| compound | symmetry | case | theory | atomic volume [A^3/atom] | lab value |
|---|---|---|---|---|---|
| Ca6Sn2O | P-3m1 | - | r2SCAN | 26 | - |
| intermetallic Fe₂Pt₃Co | P4/mmm | - | PBEsol | 13 | - |
| Pb₂H₂O₂ClBr | P3m1 | - | MACE-MPA-0 (machine-learned potential) | 20 | - |
| intermetallic ZrTiAl₆ | I4mm | (1+1) SL | LDA | 16 | - |
| intermetallic Ta₃Au | P4/mmm | - | r2SCAN | 18 | Ta3Au (Pm-3n): volume = 17.78 Å³/atom (diffraction) |
| Ti₄ZnGaN₂ (titanium zinc gallium nitride) | P-3m1 | (2+2) SL | SOGGA | 13 | - |
| Al₂SeSCl₂ | Pm | - | HSE06+D3 | 25 | - |
| Lu2NbVCo8 | P-4m2 | 1 + 1 superlattice | PBEsol | 13 | - |
| GaP (gallium phosphide) | P4₂/mnm | - | HSE06 | 22 | GaP (F-43m): volume = 20.24 Å³/atom (diffraction) |
| SrCuAlN | P4/nmm | - | HSE12s | 17 | - |
| Ba₂MoWO₈ (barium molybdenum tungsten oxide) | P2/c | (2+2) SL | r2SCAN | 17 | - |
| B19 MoPt | - | - | EAM (force field) | 16 | - |